First-principles data

Calculations on ordered Sn$_{0.25}$Ge$_{0.75}$Se$_{0.75}$Te$_{0.25}$ (space group Pm, monoclinic) (+2.25% shear, axes [010] and [100]) with GW (G₀W₀@PBE) yield a calculated band gap of 0.76 eV. With SCAN, we obtain for Sn$_3$SeS$_3$Te$_2$ (space group P3m1, trigonal) a calculated band gap of 0.00 eV. Calculations on GeSi$_{10}$C$_5$ (space group P3m1, trigonal) (external pressure of 16 GPa) with HSE06 hybrid DFT yield a calculated band gap of 0.00 eV. With rVV10, we obtain for chlorine (Cl) (space group Pbca, orthorhombic) (external pressure of 2 GPa) (remark: doubtful: it relaxed to a cell whose proportions differ from the given one's by over 8%) a calculated band gap of 1.43 eV. Calculations on NbNi$_3$ intermetallic (space group P6$_3$/mmc, hexagonal) with LAK yield a calculated band gap of 0.00 eV. With r2SCAN meta-GGA, we obtain for strontium nitride hydride (Sr$_2$NH) (space group Fd$\bar{3}$m, cubic) a calculated band gap of 1.91 eV. With TPSS, we obtain for Sr2Pt4SnGeSi2 (space group P-4m2) a calculated band gap of 0.00 eV. With HSE06 hybrid DFT, we obtain for digallium pentatelluride (Ga$_2$Te$_5$) (space group C2/m, monoclinic) a calculated band gap of 0.00 eV. In experiments on Ga2Te5 (I4/m), the smallest direct gap is 1.36 eV (film, optical absorption corrected for scattering). Calculations on ordered Ga$_{0.5}$Al$_{0.5}$Sb$_{0.625}$As$_{0.375}$ (space group P3m1, trigonal) with HSE06 hybrid DFT yield a calculated band gap of 0.25 eV. With evGW@r2SCAN, we obtain for Cd2Hg3S3Se2 (space group Imm2) a calculated band gap of 0.47 eV. Calculations on CdAg$_2$C$_2$O$_6$ (space group P$\bar{3}$, trigonal) with HSE06 hybrid DFT yield a calculated band gap of 3.37 eV. Calculations on yttrium aluminum oxide (YAl$_3$O$_6$) (space group R$\bar{3}$, rhombohedral) with HSE12s yield a calculated band gap of 7.41 eV. With HSE06 hybrid DFT, we obtain for niobium titanium bismuth antimonide (Nb$_2$Ti$_2$BiSb) (space group I4mm, tetragonal) (lattice fixed to that of Zr$_2$Ti$_2$BiSb) a calculated band gap of 0.00 eV. Calculations on Cu2TeBr6 (space group R-3) with HSE06+D3(BJ) yield a calculated band gap of 2.44 eV. Calculations on In$_2$Al$_6$As$_6$BiSb (space group Cm, monoclinic) (+4.5% shear, axes [100] and [010]) with r2SCAN meta-GGA yield a calculated band gap of 0.42 eV. With DFT-LDA, we obtain for Cu2In2SnSb (space group R3m) a calculated band gap of 0.00 eV. With HSE06 hybrid DFT, we obtain for SrGa$_6$ intermetallic (space group Pm$\bar{3}$m, cubic) (lattice fixed to that of KGa$_6$) a calculated band gap of 0.00 eV. Calculations on Ti4InSnC2 (space group P-6m2) with r2SCAN+SOC yield a calculated band gap of 0.00 eV. Calculations on a free-standing 2D crystal of CoCrS$_2$Br$_2$ (uniaxial strain of +1% parallel to the shortest primitive vector) with DFT-LDA (remark: doubtful: the gap is so narrow that the bands may be crossed or inverted) yield a calculated band gap of 0.05 eV. With HSE06 hybrid DFT, we obtain for indium gold aluminum antimonide (In$_3$AuAl$_2$Sb$_6$) (space group Pmm2, orthorhombic) (lattice fixed to that of In$_3$GaAl$_2$Sb$_6$) a calculated band gap of 0.00 eV. With PBEsol+DMFT, we obtain for ruthenium tin silicide (Ru$_5$Sn$_2$Si) (space group Fmmm, orthorhombic) (lattice fixed to that of Fe$_5$Sn$_2$Si) a calculated band gap of 0.00 eV. With mBEEF, we obtain for TiP-type HfAs (space group P6$_3$/mmc, hexagonal) (+3% (0001) biaxial strain) a calculated band gap of 0.00 eV. Calculations on erbium cobalt carbide (ErCoC) (space group P4$_2$/mmc, tetragonal) (uniaxially strained by -1.6% along [100]) with GGA-PBEsol yield a calculated band gap of 0.00 eV. Calculations on Ta6NbWC4N4 (space group Fmm2) (+2% uniaxial strain along [010], other dimensions held) with r2SCAN meta-GGA yield a calculated band gap of 0.00 eV.